Calculated properties

With DFT-LDA, we obtain for tantalum arsenide in I4$_1$md, tetragonal ((001)-plane biaxial strain: -2.25%) (remark: without LO-TO splitting) a highest zone-center phonon of 279 cm⁻¹. Experiment gives unstrained TaAs (non-centrosymmetric body-centred tetragonal, I41md) a highest zone-centre phonon of 260.9 cm⁻¹ (single crystal, 300 K, polarized Raman scattering). Calculations on delta-WN in P-6m2 with MACE-MPA-0 (machine-learned potential) yield a volume of 9.8 Å³ per atom. In experiments on WN (P-6m2), the volume is 10.23 Å³/atom (diffraction). Calculations on BiSbTe$_3$ in C2, monoclinic with PET-MAD-S 1.6 (machine-learned potential) (remark: doubtful: it relaxed to a cell whose proportions differ from the given one's by over 8%) yield a volume of 37.4 Å³ per atom. With DFT (PBE), we obtain for Ta$_4$BC in I422, tetragonal a volume of 13.4 Å³ per atom.